Task: estimate the DFT-PBEsol result for Ga1 La1 O3 (R-3c) (keeping the LaAlO3 lattice).
Answer: average electron effective mass 1.55 m₀

Q: What does DFT-PBE give for Cd2 Se3 Zn1 (I-4m2)?
A: The calculated bandgap energy is 0.74 eV.
In experiments on Cd2 Se3 Zn1 (alloy, P63mc), the band gap is 1.99 eV (295 K, photoluminescence).

Q: What does WC give for Cd4 Sr1 (I4/mmm)?
A: The density of states within about 0.2 eV of the Fermi energy is 0.497 states/eV per atom.

Q: What does DFT (r2SCAN) give for B1 In1 N2 (I-42d)?
A: The average electron effective mass is 0.32 m₀.

Q: What does PBEsol+D3 give for Au1 Cs1 (Pm-3m) (uniaxially strained by -3.6% along [001], zero transverse strain) (remark: doubtful)?
A: The average electron effective mass is 0.21 m₀.

Task: estimate the DFT-PBEsol result for Cu1 In1 Pd2 (P-6m2).
Answer: wavenumber of the lowest-lying optical phonon at the Brillouin zone centre (negative if imaginary) 85.87 1/cm

Task: estimate the rigid-ion Morse (force field) result for Mg1 O3 Zn2 (I-4m2) (+1% isotropic strain within the (100) plane).
Answer: E_strained − E_unstrained 1.570 meV atom⁻¹ and average in-plane stress (tensile positive) 2.146 GPa

Task: estimate the DFT-PBEsol result for Ag1 Au1 Mg2 Sb2 (P-4m2).
Answer: bulk modulus K 73 GPa

Task: estimate the RPBE result for Li8Se3O (Pm-3m).
Answer: average electron effective mass 0.44 m₀

Q: What does DFT (r2SCAN) give for N3 Ta2 V1 (P-62m)?
A: The density of states within about 0.2 eV of the Fermi energy is 0.177 states/eV per atom, the arithmetic mean of the Voigt and Reuss shear moduli is 190.8 GPa, the Hill Young's modulus E_H is 478.8 GPa, the elastic stiffness c11 is 556.0 GPa, the elastic stiffness c12 is 228.9 GPa and the elastic stiffness c13 is 164.6 GPa.

Q: What does DFT (r2SCAN) give for B3 N2 P1 (I-4m2)?
A: The hole conductivity effective mass (directional harmonic mean) is 0.284 m₀.

Q: What does PBE+D3 give for 2H-SnS2 (-1.5% biaxial strain in (0001), no Poisson relaxation)?
A: The average electron effective mass is 0.41 m₀.